PBE+U run on KFeZr2F11 (C2/m) finished: a-axis length = 9.519 Å, lattice parameter b = 7.147 Å, lattice constant c = 7.851 Å, β angle of the conventional unit cell = 115.6 °
AM05 run on lanthanum vanadite (LaVO3) (R-3c), +1.5% [11-20]/[1-100] shear strain finished: net magnetization = 0.40 μ_B/atom
vdW-DF2 run on Sn3Ge2C9 (R3m), under 1 GPa pressure finished: V/N = 13.5 A^3/atom
r2SCAN run on ordered Hg0.5Zn0.5Se (R-3m) (remark: doubtful: it includes the strain energy of another functional's geometry) finished: formation energy = -0.28 eV/atom
r2SCAN run on hcp Mg (P63/mmc) finished: V/N = 22.4 A^3/atom [measured: volume 23.79 Å³/atom (diffraction)]
PBEsol run on NiAl9 (P-6m2) finished: near-Fermi-level density of states (DOS, window half-width ≈ 0.2 eV) = 0.391 states/eV per atom
revPBE run on SrMgS2 (R-3m) finished: CBM effective mass = 0.44 m_0
WC run on Cs2YAgF6 (Fm-3m), +3% biaxial strain in the (110) plane finished: V/N = 19.7 A^3/atom
HSE06@PBE run on AlGaHfMoO8 (Cm) finished: calculated bandgap = 3.50 eV
PBE run on LaLuNb2O8 (C2) finished: average distance from the Lu site to its 8 nearest neighbors = 2.360 Å
GFN1-xTB (tight binding) run on Si2GeSn (P3m1), -1% biaxial strain in the (0001) plane finished: V/N = 24.7 A^3/atom
PBEsol run on tetragonal Mo2B (I4/mcm), -1% biaxial strain in the (001) plane finished: near-Fermi-level density of states (DOS, window half-width ≈ 0.2 eV) = 0.677 states/eV per atom, ΔE vs. the undeformed cell = 4.153 meV atom⁻¹, average in-plane stress (tensile positive) = -5.283 GPa
WC run on TiNb (Pm-3m) finished: formation energy = 0.07 eV/atom
LDA run on AgGaSn (I4mm), +2% biaxial strain in the (001) plane, other dimensions held (remark: doubtful) finished: ⟨vF⟩ = 10.25 10⁵ m/s
optB88-vdW run on TaWAl6 (P-6m2) finished: near-Fermi-level density of states (DOS, window half-width ≈ 0.2 eV) = 0.621 states/eV per atom
r2SCAN run on Re2O4Cl5 (P1), (001) plane strained biaxially by +1.5%, remaining dimensions unchanged finished: maximum spin magnetic moment on a single atom = 0.783 Bohr magnetons
r2SCAN run on MnRu2Co (Imm2), fixed MnFe2Co cell finished: near-Fermi-level density of states (DOS, window half-width ≈ 0.2 eV) = 0.861 states/eV per atom, ⟨vF⟩ = 3.261 10⁵ m/s, spin polarization ratio near the Fermi energy = 8.41 %, maximum spin magnetic moment on a single atom = 2.724 Bohr magnetons
rev-vdW-DF2 run on Ge4S2SeTe (Pm) finished: formation energy = -0.25 eV/atom
PBE+U run on GdCuAl2 (R-3m) finished: net magnetization = 1.90 μ_B/atom
HSE06 run on ordered Sn0.5Ge0.5Se, two-dimensional (2D) nanosheet, in-plane uniaxial ε = +3.2%, ⊥ shortest lattice translation, other dimensions kept constant (remark: doubtful) finished: electron affinity χ = 3.16 eV
EAM (force field) run on Co2NiCu2 (R3m), -1% biaxial strain in the (0001) plane finished: ΔE vs. the undeformed cell = 2.380 meV atom⁻¹, average in-plane stress (tensile positive) = -3.450 GPa
LDA run on TiTaGe2Si2 (F222), -2.25% strain along the [100] axis, no transverse cell relaxation finished: near-Fermi-level density of states (DOS, window half-width ≈ 0.2 eV) = 0.282 states/eV per atom
PBE run on MoVP2 (Imm2) finished: calculated density = 6.194 g cm⁻³, mean NN distance = 2.424 Å, a-axis length = 3.195 Å, lattice parameter b = 3.214 Å, lattice constant c = 10.90 Å, average distance from the Mo site to its 6 nearest neighbors = 2.458 Å
SevenNet-0 (machine-learned potential) run on InAl3As3Sb (Ima2) finished: formation energy = -0.35 eV/atom